Calculated properties

ordered Sn0.0625Ge0.1875Si0.75 (R3m, #160), +1.5% isotropic strain within the (0001) plane by LDA → mean atomic volume 21.2 Å^3/atom
Ag1 Al1 (P-6m2, #187) by GGA-PBEsol → mean atomic volume 16.2 Å^3/atom [experiment: Ag1 Al1 (R-3m): volume = 17.18 Å³/atom (diffraction)]
C6 Ta5 V1 (P-3m1, #164), ε_[11-20] = -1.5%, uniaxial by PET-OMat-S (machine-learned potential) → mean atomic volume 10.8 Å^3/atom
Mg2PBr (P3m1), -2.4% biaxial strain in the (0001) plane by SevenNet-l3i5 (machine-learned potential) → mean atomic volume 22.3 Å^3/atom